DFT results

Formula & Space group & Functional & Volume [Å³/atom] & expt. \\
\hline
alpha-quartz GeO2 & P3221 & rigid-ion Morse (force field) & 16.6 & volume 13.53 Å³/atom (diffraction) \\
Pd4Cu3InSn & Cm & PBEsol & 14.7 & - \\
Pb₂SnSTeSe & Cmcm, orthorhombic & HSE06 & 30.1 & - \\
Au3TaS4 & P-43m & PBEsol & 25.2 & - \\